crystal; symmetry; system; method; remark; result; expt.
magnesium metasilicate; Pbca; sheared by +4.5% between the [010] and [001] axes; GGA-PBEsol; without LO-TO splitting; highest Γ-point phonon frequency 1123 cm^-1; unstrained MgSiO3 (Pbca): highest zone-centre phonon 1152 cm⁻¹ (60 K, polarised infrared reflectance)
CaLi2Ga; Fm-3m; -; PET-OMAD-S (machine-learned potential); without LO-TO splitting; highest Γ-point phonon frequency 324 cm^-1; -
Yb4SiSe3; Pmmm; -; GGA-PBEsol; doubtful: the average over energy may be far from the value at the Fermi level itself, and can even change the other way; average DOS within approximately ±0.4 eV of the Fermi level 6.039 states/eV per atom; -
MnFePd2Ni4; Pmm2; -; r²SCAN; -; "average DOS within approximately ±0.2 eV of the Fermi level 0.513 states/eV per atom; DOS spin polarization near E_F -46.25 %; largest single-site spin moment (m_max) 3.778 μB"; -
C14H12N2O4; P-1; -; LDA; doubtful; hole effective mass m_h* harmonically averaged over directions 4.750 m₀; -
Ag2Bi2ZrO4Se2; I4/mmm; -; rev-vdW-DF2; -; mean atomic volume 16.6 Å3/atom; -
Tl3Bi3Te5Se; Cm; -; r²SCAN; -; K_0 30 GPa; -
uranium iron sulfide (UFeS3); Cmcm; -; PET-OMat-S (machine-learned potential); -; mean atomic volume 16.7 Å3/atom; -
ordered Mg0.5Cd0.5Y3In2; P4/mmm; -; r²SCAN; -; mean atomic volume 26.5 Å3/atom; -
niobium cobalt silicide (NbCo3Si2); P4/mmm; -; LDA; doubtful: the smearing may have much effect on the result; total magnetic moment per atom 0.00 μ_B/atom; -
CoSn; C2/m; -; PBEsol+DMFT; -; "largest lasting magnetic moment of any d shell in the paramagnetic regime 0.258 μB; largest instantaneous d-shell moment m_inst 1.396 μB; quasiparticle mass enhancement 1.503"; -
benzene; Pbca; +2.25% (010) biaxial strain; r2SCAN+rVV10; -; mean atomic volume 9.4 Å3/atom; unstrained C6H6 (Pbca): volume 10.30 Å³/atom (150 K, diffraction)